SrIn2As2 (P63/mmc): calculated and measured properties

Lattice constant c. Calculations give 17.74 Å with LDA, 17.99 Å with PBEsol, 18.23 Å with HSE06, 18.16 Å with r²SCAN0, 18.21 Å with r2SCAN, 18.1 Å with vdW-DF3-opt2, 18.03 Å with revPBE+D3, 18.31 Å with PBE, 18.55 Å with LAK, 18.19 Å with r²SCANh, 18.13 Å with revTPSS, 18.12 Å with MS2, 18.11 Å with r²SCAN+D3 and 18.21 Å with PBE0. Measurements give 18.11 Å (hexagonal EuIn2P2 type, single crystal, 200 K, single-crystal X-ray diffraction) and 18.067 Å (hexagonal).

Lattice constant a. Calculations give 4.247 Å with revTPSS, 4.227 Å with PBEsol, 4.244 Å with PBE0, 4.252 Å with r2SCAN, 4.177 Å with HSE06+D3, 4.225 Å with revPBE+D3, 4.301 Å with PBE, 4.225 Å with r²SCAN0, 4.184 Å with LDA, 4.33 Å with B3LYP, 4.203 Å with HSEsol, 4.398 Å with BLYP, 4.248 Å with HSE06 and 4.24 Å with vdW-DF-cx. In the lab it is 4.215 Å (hexagonal) and 4.222 Å (hexagonal EuIn2P2 type, single crystal, 200 K, single-crystal X-ray diffraction).